C4MnNS5 (space group No. 15), under 4 GPa pressure
functional: DFT-LDA
remark: doubtful
conduction-band effective mass: 2.55 mₑ

Mo3RuCN (space group Imm2), +1% uniaxial strain along [100]
functional: r2SCAN meta-GGA
lattice parameter along the a axis: 4.208 angstrom
lattice parameter b: 4.183 angstrom
lattice parameter c: 8.231 angstrom
ρ_calc: 9.511 g cm⁻³
mean nearest-neighbour distance: 2.097 angstrom
shortest center-to-vertex distance in the Ru coordination polyhedron: 2.117 angstrom

LiH2I (space group No. 11), ε_biax = +1.5% in the (001) plane
functional: rev-vdW-DF2
average volume per atom: 20.3 Å3/atom

Sr-Mg-Li-Ga compound SrMgLi2Ga2 (space group No. 164)
functional: HSE06 hybrid DFT
electronic DOS in a window of about ±0.2 eV centered on the Fermi energy: 0.350 states/eV per atom

Co2NiCu (space group P4mm)
functional: GGA-PBEsol
orbital magnetic moment μ_L of the most magnetic species: 0.069 μ_B
Hill shear modulus: 94.04 GPa
Young's modulus (Voigt–Reuss–Hill average): 246.3 GPa
single-crystal elastic constant C11: 374.0 GPa
single-crystal elastic constant C12: 84.69 GPa
single-crystal elastic constant C13: 186.2 GPa

SrSiCl6 (space group No. 225)
functional: GLLB-SC
remark: doubtful
m_h* (harmonic average over directions): 2.724 mₑ

Ta-Pd compound Ta5Pd2 (space group No. 139), uniaxial strain ∥ [100]: +3.6%
functional: r2SCAN meta-GGA
remark: doubtful
energy relative to the unstrained structure: 10.37 meV per atom

Sn3Ge7Si2 (space group No. 8), ε_biax = -1% in the (010) plane
functional: DFT-LDA
electronic DOS in a window of about ±0.4 eV centered on the Fermi energy: 0.121 states/eV per atom

Ni2OCl2 (space group No. 70), fixed Cu2OCl2 cell
functional: GGA-PBEsol
mean nearest-neighbour distance: 2.039 angstrom
average Ni-site bond length (2 nearest neighbors): 1.952 angstrom

B20 manganese monogermanide, ε_biax = -1% in the (111) plane
functional: GGA-PBEsol
lattice parameter along the a axis: 4.661 angstrom
ρ_calc: 8.367 g cm⁻³
mean nearest-neighbour distance: 2.377 angstrom
shortest center-to-vertex distance in the Ge coordination polyhedron: 2.370 angstrom
maximum distance from Ge to its first-shell neighbors: 2.915 angstrom
out-of-plane strain ε_⊥ for the (111) orientation: 0.771 %
lab value: unstrained MnGe (cubic B20 (FeSi type), P213): a = 4.797 Å (single crystal X-ray diffraction)

cesium magnesium germanide (Cs2MgGe) (space group No. 63)
functional: SOGGA
ΔE_f: -0.05 eV per atom

AuGeSb (space group No. 216)
functional: MS2
electronic DOS in a window of about ±0.2 eV centered on the Fermi energy: 0.255 states/eV per atom
Fermi velocity averaged over the Fermi surface: 7.708 10⁵ m/s

PbSrTi2O6 (space group P4/mmm)
functional: r2SCAN meta-GGA
calculated smallest valence-to-conduction band gap at the same k-point: 2.444 eV

Hf-Zn-In compound Hf4Zn2In5 (space group No. 10)
functional: r2SCAN meta-GGA
ΔE_f: -0.26 eV per atom

Mg-Zr-Cu compound Mg2ZrCu (space group No. 139)
functional: SevenNet-l3i5 (machine-learned potential)
ΔE_f: -0.10 eV per atom

cadmium mercury zinc sulfide (CdHg3Zn4S8) (space group No. 156)
functional: r2SCANh
calculated electronic band gap: 1.27 eV

Sc2ZnAl (space group P4/mmm)
functional: HSE12
S-wave velocity of the polycrystalline material: 3.754 km s⁻¹
Debye temperature derived from elastic moduli: 463.8 K

zirconium trisulfide (space group No. 11), +2.25% shear deformation between [001] and [010]
functional: HSE06+D3
calculated electronic band gap: 1.98 eV
lab value: unstrained ZrS3 (ZrSe3 type, P21/m): optical gap 2.2 eV (optical absorption)

CoPd4 (space group I4/m), no spin
functional: GGA-PBEsol
lattice parameter along the a axis: 6.019 angstrom
lattice parameter c: 3.781 angstrom
ρ_calc: 11.75 g cm⁻³
mean nearest-neighbour distance: 2.660 angstrom

La-Li-Bi compound La3Li3Bi4 (space group No. 220)
functional: GGA-PBEsol
conduction-band effective mass: 0.39 mₑ

scandium copper oxide (ScCu3O6) (space group No. 65)
functional: SevenNet-0 (machine-learned potential)
remark: without LO-TO splitting
highest phonon wavenumber at q = 0 (without LO–TO splitting): 624 cm-1

Zn5MgS4Se2 (space group No. 156), under 4 GPa pressure
functional: GW (G0W0@HSE06)
calculated smallest valence-to-conduction band gap at the same k-point: 3.500 eV

CaH4O2Br2 (space group No. 12)
functional: SG4
m_h* (harmonic average over directions): 1.631 mₑ

Co-Ir compound CoIr3 (space group No. 221)
functional: r2SCAN+rVV10
electronic DOS in a window of about ±0.2 eV centered on the Fermi energy: 1.359 states/eV per atom
Fermi velocity averaged over the Fermi surface: 4.157 10⁵ m/s